DFT results

Formula, Symmetry, Case, Theory, Remark, Result, lab value
Ba2Sr6Au, Fm-3m, "neutral Ba interstitial, 36-atom cell, from the pure elements", r2SCAN+D4, -, defect formation energy 1.6 eV, -
8H-SiC, P63mc, -, AM05, -, calculated widest gap near the Fermi level 1.664 eV; calculated gap between filled and empty levels 1.664 eV, "band gap 2.86 eV (8H, indirect, exciton gap)"
Cs2NiCl5 (cesium nickel chloride), I4mm, -, DFT-r2SCAN, -, lattice constant a 7.303 Å; lattice constant c 9.964 Å, -
Rb2SbF5, Cmcm, -, DFT-r2SCAN, -, volume 19 Å³/atom, -
PbCuF4 (lead copper fluoride), C2/m, "(010) face, film thickness 11.5 Å", DFT-HSE06, -, ionization energy 8.7 eV, -
VSnPt2Se8 (vanadium tin platinum selenide), C2/m, "sheet, N = 2 layers", rVV10, -, mean distance to the nearest neighbour 2.535 Å; height between the outermost atoms 8.834 Å; mean spacing of the layers 5.624 Å, -
ordered In0.25Al0.75Sb(010) surface, Cm, film thickness 11.1 Å, DFT (LDA), doubtful: it includes the strain energy of another functional's geometry, surface energy 0.7 J/m2, -
Co-Ni compound Co2Ni, I41/amd, "(001) face, film thickness 5.2 Å", DFT-r2SCAN, -, work function 4.6 eV, -
Ba3IrO6, C2/m, -, HISS, not the ground state, calculated band gap 2.3 eV, -
α-quartz GeO2, -, "W substitutional on Ge (W_Ge), substituted fraction x = 1/9", DFT-r2SCAN, -, substitution energy 1.7 eV, -
YPt2Al, R-3m, -, DFT-r2SCAN, -, lattice constant a 4.328 Å; lattice constant c 14.10 Å, -
TiV2Se6 (titanium vanadium selenide), -, sheet, TM, -, density of states within about 0.4 eV of the Fermi level 0.445 states/eV per atom; spin polarisation near the Fermi level 18.96 %; largest spin moment on one atom 0.952 μB, -
LaRhPdP2, P4/nmm, "(100) surface, 4.2 Å film", DFT-HSE06, -, density of states within about 0.2 eV of the Fermi level 0.556 states/eV per atom, -
MnFe2Pt2Ni5, P4mm, -, DFT (LDA), -, density of states within about 0.4 eV of the Fermi level 1.352 states/eV per atom; spin polarisation near the Fermi level -9.51 %; largest spin moment on one atom 2.481 μB, -
ordered PbS0.4Se0.2Te0.4, C2, "Bi substitutional on S (Bi_S) (site 1 of 2), substituted fraction x = 1/6", DFT-r2SCAN, -, calculated widest gap near the Fermi level 0.499 eV; calculated gap between filled and empty levels 0.000 eV, -
Mn2FeSn, F-43m, -, DFT-r2SCAN, -, net moment 2.3 μB/atom, "Mn2FeSn (alloy, P63/mmc): saturation moment per atom 1.045 μB (5 K, neutron powder diffraction)"
Hf-Mn-Al compound HfMn4Al, F-43m, -, mBEEF, doubtful, largest spin moment on one atom 0.933 μB, -
Ti-Nb-W-Al compound TiNb2WAl12, Cmm2, "neutral C interstitial defect (C_i), pure-element reservoirs, 48-atom supercell", optB86b-vdW, doubtful: it includes the strain energy of another functional's geometry, defect formation energy 1.4 eV, -
Ti2Mo2N3 (titanium molybdenum nitride), I4/mmm, -, SevenNet-l3i5 (machine-learned potential), without LO-TO splitting, top optical phonon 491 cm-1, -
HfZrIr4, F-43m, -, DFT-r2SCAN, -, density 17.24 g/cm³; mean distance to the nearest neighbour 2.753 Å; lattice constant a 7.369 Å; mean distance from Ir to its 6 nearest neighbours 2.605 Å, -
Y2AuSi2, P4/mbm, "(100) surface, 6.8 Å film", DFT-PBEsol, doubtful, density of states within about 0.2 eV of the Fermi level 0.528 states/eV per atom, -
Sr-La-Cu compound Sr2LaCu9, C2/m, "Li substitutional on Cu (Li_Cu) (site 3 of 3), substituted fraction x = 1/27", WC, -, density of states within about 0.4 eV of the Fermi level 0.531 states/eV per atom, -
BaSb2O6, P-31m, -, DFT-PBEsol, -, volume 16 Å³/atom, "volume 15.59 Å³/atom (294 K, diffraction)"
Y2RuNi3P4, P-4m2, -, r2SCAN+rVV10, -, density of states within about 0.4 eV of the Fermi level 0.425 states/eV per atom, -